DFT results

[r2SCAN+rVV10] Bi3PtO7 in C2221: mean atomic volume = 14 Å^3/atom
[r2SCAN meta-GGA] Zr2Fe3Ni4 in C2/m, no. 12: mean atomic volume = 13 Å^3/atom
[HSE06+D3] CuPtSbS2 in Cmc21, no. 36: mean atomic volume = 18 Å^3/atom
[HSE06 hybrid DFT] BaCu3S3 in Pm-3n, no. 223: mean atomic volume = 20 Å^3/atom
[r2SCAN meta-GGA] MoAlGe in P3212, no. 153: mean atomic volume = 15 Å^3/atom
[r2SCAN+rVV10] silver dicyanamide in P3121, no. 152: mean atomic volume = 13 Å^3/atom [measured: AgC2N3 (Pnma): volume = 14.53 Å³/atom (diffraction)]
[r2SCAN meta-GGA] VAs in P63/mmc, no spin: mean atomic volume = 15 Å^3/atom
[HSE06 hybrid DFT] ScV3O9 in P21/m, no. 11: mean atomic volume = 12 Å^3/atom
[r2SCAN meta-GGA] Ca13Al14 in C2/m, no. 12: mean atomic volume = 26 Å^3/atom
[r2SCAN+rVV10] RbNdS2 in R-3m: mean atomic volume = 29 Å^3/atom [measured: volume = 29.06 Å³/atom (293 K, diffraction)]
[r2SCAN meta-GGA] AuTi5N4 in R-3m, no. 166: mean atomic volume = 11 Å^3/atom
[DFT (PBEsol)] Zr5GaSn3 in P63/mcm, no. 193: mean atomic volume = 21 Å^3/atom [measured: volume = 21.21 Å³/atom (diffraction)]
[r2SCAN meta-GGA] MgPd14Sn in P4/mmm, no. 123: mean atomic volume = 15 Å^3/atom
[r2SCAN meta-GGA] barium metatantalate in P-31m, no. 162: mean atomic volume = 16 Å^3/atom
[r2SCAN+U] SrV3O7 in Pmmn: mean atomic volume = 14 Å^3/atom [measured: volume = 13.36 Å³/atom (125 K, diffraction)]
[r2SCAN meta-GGA] W54F in P-4m2, no. 115, non-spin-polarized: mean atomic volume = 16 Å^3/atom
[r2SCAN meta-GGA] Tm11Rh4In9 in Cmmm, no. 65: mean atomic volume = 23 Å^3/atom
[r2SCAN meta-GGA] Mn13Fe2 in C2/m, no. 12: mean atomic volume = 14 Å^3/atom
[r2SCAN meta-GGA] TaMoC in C2/m, no. 12: mean atomic volume = 13 Å^3/atom
[r2SCAN+U] Sr16Mn7ZrMo8O48 in P-1, no. 2: mean atomic volume = 13 Å^3/atom
[r2SCAN meta-GGA] HoZr3Ir2 in Pmc21: mean atomic volume = 21 Å^3/atom
[r2SCAN+rVV10] BiInTe2 in R-3m, no. 166: mean atomic volume = 33 Å^3/atom
[r2SCAN+rVV10] Mg3SeS2 in Cc, no. 9: mean atomic volume = 24 Å^3/atom
[r2SCAN meta-GGA] full-Heusler Ni2HfSn in Fm-3m: mean atomic volume = 15 Å^3/atom [measured: volume = 15.19 Å³/atom (diffraction)]